Computed values

[DFT-LDA] Hg2SeTe in P3m1, on the lattice of Cd2SeTe: ⟨d_NN⟩ = 2.645 Å, average distance from the Hg site to its 4 nearest neighbors = 2.684 Å
[MACE-MPA-0 (machine-learned potential)] TaWCrAsP2 in Cm: E_f = -0.39 eV atom⁻¹
[PBE+D3(BJ)] NbW3Se5Te3 in Cm, +2% biaxial strain in the (100) plane (remark: doubtful): electronic density of states near the Fermi level (within about 0.4 eV) = 0.286 states/eV per atom
[DFT-LDA] SrCd2As2 in P-3m1, on the lattice of SrCd2Sb2 (remark: without LO-TO splitting): highest-frequency Γ mode without LO–TO splitting = 144 cm⁻¹
[r²SCAN] YRh2Si2 in I4/mmm, at 6 GPa: electronic density of states near the Fermi level (within about 0.2 eV) = 0.387 states/eV per atom
[MACE-MPA-0 (machine-learned potential)] Ge2CO6 in C2: E_f = -1.51 eV atom⁻¹
[DFT-LDA] cubic ZrN, -1% biaxial strain in the (001) plane: lowest q = 0 optical phonon frequency ν_opt (minus sign if imaginary) = 503.4 cm⁻¹
[GGA-PBE] L12 Ag3In: E_f = -0.04 eV atom⁻¹
[RPBE] Cs2AuMnCl6 in P-3m1, at 4 GPa: electronic density of states near the Fermi level (within about 0.2 eV) = 0.365 states/eV per atom, spin polarisation in the vicinity of the Fermi level = 84.03 %, maximum atom-resolved spin moment = 4.066 μ_B
[r²SCAN] Ni2Sn in P63/mmc, at 10 GPa: unit cell dimension a = 4.181 Å, unit cell dimension c = 5.123 Å, crystal density = 10.11 g/cm³, ⟨d_NN⟩ = 2.463 Å, average distance from the Sn site to its 11 nearest neighbors = 2.614 Å
[GGA-PBEsol] NbMoO5 in Amm2, -2.25% biaxial strain in the (001) plane: unit cell dimension a = 3.710 Å, length of lattice vector b = 3.747 Å, unit cell dimension c = 13.15 Å, crystal density = 4.885 g/cm³, ⟨d_NN⟩ = 1.867 Å, minimum first-shell distance around Nb = 1.799 Å
[revPBE] Mn3InC in Pm-3m, spins ferromagnetic: electronic density of states near the Fermi level (within about 0.4 eV) = 0.917 states/eV per atom, spin polarisation in the vicinity of the Fermi level = -31.52 %, maximum atom-resolved spin moment = 1.475 μ_B
[HSE] MoSSe, sheet (remark: doubtful): ionization potential (IP) = 5.84 eV
[mBJ] NaLi3H4 in Pmmm, +0.75% biaxial strain in the (100) plane (remark: doubtful): hole conductivity effective mass (directional harmonic mean) = 1.661 m0
[GGA-PBE] GeSi4C4Sn in Imm2, +1% biaxial strain in the (001) plane: cell volume per atom = 13.3 Å3/atom
[r²SCAN] WTaCN in Pm: minimum first-shell distance around W = 2.143 Å, first-shell W bond distance (max.) = 2.285 Å
[GGA-PBE] Ni2GeSi in Pmc21, +6.75% shear strain between [010] and [001]: ⟨d_NN⟩ = 2.307 Å, minimum first-shell distance around Si = 2.248 Å, first-shell Si bond distance (max.) = 2.817 Å
[WC] MoZn7 in Fm-3m: electronic density of states near the Fermi level (within about 0.2 eV) = 0.298 states/eV per atom
[PBE+U] AgMnBO3 in C2/c: maximum atom-resolved spin moment = 4.610 μ_B
[GGA-PBEsol] L10 FeNi: net spin moment = 1.57 μB per atom [lab value: FeNi (alloy, Fm-3m): saturation moment per atom = 1.64 μB (magnetic induction)]
[r²SCAN] MoTaSi2 in Pmm2, at 2.5 GPa: unit cell dimension a = 4.536 Å, length of lattice vector b = 7.578 Å, unit cell dimension c = 6.834 Å, crystal density = 9.417 g/cm³, ⟨d_NN⟩ = 2.522 Å, mean distance between the Mo site and its first-shell neighbors = 2.710 Å
[GGA-PBEsol] MnFe2Ni9 in P4/mmm, +1% biaxial strain in the (001) plane, other dimensions held: net spin moment = 1.19 μB per atom
[PBE+D4] AgBiOTe in P4/nmm (remark: doubtful: the gap is so narrow that the bands may be crossed or inverted): theoretical E_g^dir = 0.470 eV
[MS2] SnGeTe2, sheet: electron affinity = 3.81 eV
[GGA-PBE] VReTe4, sheet: hole conductivity effective mass (directional harmonic mean) = 1.153 m0
[GGA-PBEsol] BaSrTi2O6 in I4mm, +3% uniaxial strain along [100]: theoretical E_g^dir = 1.739 eV [lab value: BaSrTi2O6 (alloy, Pm-3m): smallest direct gap = 3.96 eV (film, optical transmittance)]
[revTPSS] La2PbHfO6 in R-3 (remark: doubtful: it includes the strain energy of another functional's geometry): E_f = -2.93 eV atom⁻¹
[MS2] NaNbSeS in P-6m2: theoretical energy gap = 0.73 eV
[GGA-PBE] HfTi3O8 in P2/m, -1.5% biaxial strain in the (001) plane, other dimensions held (remark: doubtful): m_e* = 0.87 m0
[GGA-PBE] wurtzite CdO in P63mc: cell volume per atom = 17.2 Å3/atom [lab value: CdO (Fm-3m): volume = 12.94 Å³/atom (diffraction)]
[GGA-PBE] Zn3HgTe4 in P63mc (remark: doubtful: it includes the strain energy of another functional's geometry): E_f = -0.36 eV atom⁻¹
[GGA-PBEsol] KYHg2Cl8 in Cm: hole conductivity effective mass (directional harmonic mean) = 5.629 m0